With HSEsol+SOC, we obtain for Zn6S3Se2Te (No. 156) (+1.5% equibiaxial strain in (0001)) a lowest Γ-point phonon frequency excluding acoustic modes (imaginary reported as negative) of 33.19 cm^-1. With AM05, we obtain for LiTcF6 (No. 225) an electronic density of states near the Fermi level (within about 0.2 eV) of 1.749 states/eV per atom, a Hill shear modulus of 14.60 GPa, a Hill Young's modulus E_H of 37.46 GPa, an elastic stiffness constant C11 of 55.71 GPa, an elastic stiffness constant C12 of 15.23 GPa and an elastic stiffness constant C44 of 11.71 GPa. Calculations on PbAl2ZrO6 (No. 164) with DFT-LDA (remark: doubtful: it includes the strain energy of another functional's geometry) yield a heat of formation of -2.84 eV/atom. With PET-OMAD-S (machine-learned potential), we obtain for Ru4Al3Ga (Im-3m) a bulk modulus K of 206 GPa. With DFT-LDA, we obtain for Zr2Fe2Al (Immm) (-1.5% uniaxial strain along [100]) an electronic density of states near the Fermi level (within about 0.2 eV) of 0.766 states/eV per atom. With GGA-PBEsol, we obtain for As3GaN4 (No. 156) an electronic density of states near the Fermi level (within about 0.2 eV) of 0.158 states/eV per atom. With HSE06 hybrid DFT, we obtain for CaPtSiN (No. 129) an electronic density of states near the Fermi level (within about 0.2 eV) of 0.154 states/eV per atom, a Hill shear modulus of 62.08 GPa, a Hill Young's modulus E_H of 161.5 GPa, an elastic stiffness constant C11 of 193.6 GPa, an elastic stiffness constant C12 of 107.8 GPa and an elastic stiffness constant C13 of 88.53 GPa. With HISS+SOC, we obtain for K3Ag2AuF6 (No. 12) a bulk modulus K of 20 GPa. With r2SCAN meta-GGA, we obtain for ordered Ta2Ga0.5Al0.5C (No. 187) a phonon-limited basal-plane resistivity at room temperature of 11.65 μΩ-cm, a ρ_ph(300 K) along c of 64.97 μΩ-cm, a λ of 0.361 and an electron MFP at room temperature of 8.871 nm. Calculations on HfZrPtS6 (No. 156) (ε_biax = +2.25% in the (0001) plane, all other strains zero) with rVV10 (remark: without LO-TO splitting) yield a highest-frequency Γ mode without LO–TO splitting of 318 cm^-1. With PET-MAD-S 1.6+D3(BJ) (machine-learned potential), we obtain for InGaS3 (No. 36) (remark: without LO-TO splitting) a highest-frequency Γ mode without LO–TO splitting of 385 cm^-1. Calculations on SnGe2O6 (Ima2) with GGA-PBEsol yield an atomic volume of 14.6 Å3/atom. Calculations on KIrSe2 (No. 166) with r2SCAN+rVV10 yield a heat of formation of -0.77 eV/atom. Calculations on kesterite-type Ag2ZnGeSe4 with HISS+SOC yield a calculated lowest direct band-gap energy E_dir of 1.602 eV. With HSE06 hybrid DFT, we obtain for TiPtAu (No. 129) a lowest Γ-point phonon frequency excluding acoustic modes (imaginary reported as negative) of 66.61 cm^-1. Calculations on In4P2BiSb (No. 156) with r2SCAN meta-GGA yield a ρ of 5.702 g cm⁻³, a mean nearest-neighbor separation of 2.648 angstrom, a unit-cell parameter a of 4.422 angstrom, a c-axis length of 14.65 angstrom and a ⟨d⟩ from the Bi site to its 4 NNs of 2.860 angstrom. Calculations on Rb2VCl3F (No. 71) (uniaxially strained by +0.8% along [001]) with GGA-PBEsol (remark: not the ground state) yield an atomic volume of 24.4 Å3/atom. Calculations on Ti3Pd5 (No. 123) (ε_biax = +3% in the (001) plane, all other strains zero) with HSE06 hybrid DFT yield a calculated bandgap of 0.00 eV. With r2SCAN+D3(BJ), we obtain for AuAgCu2 (No. 139) a (ρλ)_ab of 8.165 10⁻¹⁶ Ω m² and a ρ_0λ along c of 8.111 10⁻¹⁶ Ω m². With GGA-PBEsol, we obtain for BaMg2AuZn (No. 107) an electronic density of states near the Fermi level (within about 0.2 eV) of 0.690 states/eV per atom, a Hill shear modulus of 11.25 GPa, a Hill Young's modulus E_H of 31.07 GPa, an elastic stiffness constant C11 of 48.97 GPa, an elastic stiffness constant C12 of 39.75 GPa and an elastic stiffness constant C13 of 39.48 GPa. Calculations on TaPd2 (No. 71) (uniaxially strained by -0.75% along [001]) with HISS (remark: doubtful: it relaxed to a cell whose proportions differ from the given one's by over 8%) yield an atomic volume of 15.4 Å3/atom. When unstrained TaPd2 (Immm) is measured, the volume is 15.36 Å³/atom (diffraction). With M06-SX, we obtain for Sr2MgCrO6 (I4/m) a calculated lowest direct band-gap energy E_dir of 1.794 eV. With r2SCAN+D3(BJ), we obtain for Ba3CaTa2O9 (P-3m1) an average electronic part of the relative permittivity of 4.221, a directionally averaged long-wavelength refractive index of 2.054 and a birefringence n_∥ − n_⊥ relative to the optic axis of -0.030. Calculations on InAsS (No. 11) with BEEF-vdW yield a calculated bandgap of 0.00 eV.